Calculated properties

GeSiW [Cm] was studied in MACE-MPA-0 (machine-learned potential), where its average volume per atom equals 14.4 Å³/atom. Within optB88-vdW, Ba2LaO6Ru [R-3] is found to have an average volume per atom of 16.0 Å³/atom. Measurements on Ba2LaO6Ru (P-1) find a volume of 15.59 Å³/atom (diffraction). Within SevenNet-0 (machine-learned potential), NiAs-type PV is found to have an average volume per atom of 13.4 Å³/atom. When it is measured, the volume is 13.62 Å³/atom (diffraction). Within DFT-PBE, Be3Mn4OsTi8 [Pm-3m] is found to have an average volume per atom of 13.4 Å³/atom. OZn was studied in DFT (r2SCAN), where its average volume per atom equals 11.9 Å³/atom. As measured, it has a volume of 11.90 Å³/atom (293 K, diffraction). Within DFT-PBEsol, CSi3 [C2/m] is found to have an average volume per atom of 15.5 Å³/atom. BaSrTiPbO6 [Cm] was studied in DFT-PBE, where its average volume per atom equals 14.3 Å³/atom. NbW3S8 [Pm] was studied in GFN1-xTB (tight binding) (remark: doubtful: it relaxed to a cell whose proportions differ from the given one's by over 8%), where its average volume per atom equals 16.8 Å³/atom. Within GFN1-xTB (tight binding), Ga2Al2AsP3 [Fmm2] is found to have an average volume per atom of 22.0 Å³/atom. MoSn2 [P6_222] was studied in PET-OMAD-S (machine-learned potential), where its average volume per atom equals 19.1 Å³/atom. BiI3-type Br3V was studied in rev-vdW-DF2, where its average volume per atom equals 26.3 Å³/atom. Within DFT-PBEsol, Na4O4Si [P-1] is found to have an average volume per atom of 12.9 Å³/atom. Experimentally, it has a volume of 12.71 Å³/atom (diffraction). GeO4Zr [Cmmm] was studied in rigid-ion Morse (force field), where its average volume per atom equals 11.1 Å³/atom. In experiments on GeO4Zr (I41/a), the volume is 10.41 Å³/atom (diffraction). corundum-type In2O3 [R-3c] was studied in MACE-MPA-0 (machine-learned potential), where its average volume per atom equals 13.2 Å³/atom. Experimentally, In2O3 (R-3c) has a volume of 12.61 Å³/atom (diffraction). Within PET-OMat-S (machine-learned potential), PbSn [Cm] is found to have an average volume per atom of 40.1 Å³/atom. Within MACE-MPA-0 (machine-learned potential), WCoMo2 [C2/m] is found to have an average volume per atom of 14.7 Å³/atom. Within revTPSS, LiNaSe [F-43m] is found to have an average volume per atom of 22.1 Å³/atom. ilmenite O3SnZn was studied in PBE+D3, where its average volume per atom equals 11.9 Å³/atom. Within rigid-ion Morse (force field), ZrTiO4 [C2/m] is found to have an average volume per atom of 13.0 Å³/atom. Within SevenNet-0 (machine-learned potential), AlO3V [R-3] is found to have an average volume per atom of 9.7 Å³/atom. ordered In0.5Ga0.5P0.25Sb0.75 [C2] was studied in PET-MAD-S 1.6+D3(BJ) (machine-learned potential), where its average volume per atom equals 28.8 Å³/atom. Within PET-OMat-S (machine-learned potential), antifluorite Li2Se [Fm-3m] is found to have an average volume per atom of 18.0 Å³/atom. As measured, it has a volume of 18.05 Å³/atom (diffraction). Within DFT-PBEsol, B2C4ScZr3 [Amm2] is found to have an average volume per atom of 11.7 Å³/atom. Within DFT-PBE, FeB-type TiSi [Pnma] is found to have an average volume per atom of 14.9 Å³/atom.